Task: estimate the GGA-PBEsol result for CoFe₃MnNi [No. 99] (remark: doubtful).
Answer: ρ 8.970 g/cc, mean distance to the closest neighbouring atom 2.446 angstrom, a 2.446 angstrom, c lattice constant 10.52 angstrom and average nearest-neighbor distance at the 12-coordinate Mn site 2.449 angstrom

Task: estimate the GGA-PBEsol result for Ga2AlAs2Sb [Imm2] (+1.5% uniaxial strain along [100]).
Answer: mean atomic volume 25.1 Å³ per atom

Q: What does WC give for RuSiZr [No. 189] (shear strain of +2.25% between the [11̄00] and [112̄0] directions)?
A: The D(E) averaged from about 0.2 eV below to about 0.2 eV above EF is 0.444 states/eV per atom.

Task: estimate the GGA-PBE result for ordered InP₀.₅As₀.₅ [No. 115] (ε_biax = +2% in the (110) plane, all other strains zero).
Answer: softest optical mode frequency at q = 0 (negative if unstable) 56.58 1/cm

Q: What does GFN1-xTB (tight binding) give for GeSi₅ [No. 10] (1 GPa)?
A: The hole eff. mass (directional harmonic avg.) is 0.277 m_e.

Experimentally, unstrained WSe2 (P63/mmc) has a volume of 20.15 Å³/atom (diffraction).
Task: estimate the PET-OMat-S+D3(BJ) (machine-learned potential) result for 2H-WSe2 [P63/mmc] (-4.5% uniaxial strain along [0001]).
Answer: mean atomic volume 19.3 Å³ per atom

Q: What does HSE06@PBE give for Si2CO6 [C2] (+2% uniaxial strain along [010])?
A: The computed VBM–CBM gap is 7.99 eV.

Task: estimate the GGA-PBEsol result for Ru3Co [Pmm2].
Answer: a 2.658 angstrom, unit-cell parameter b 4.149 angstrom, c lattice constant 4.559 angstrom, ρ 11.96 g/cc and mean distance to the closest neighbouring atom 2.564 angstrom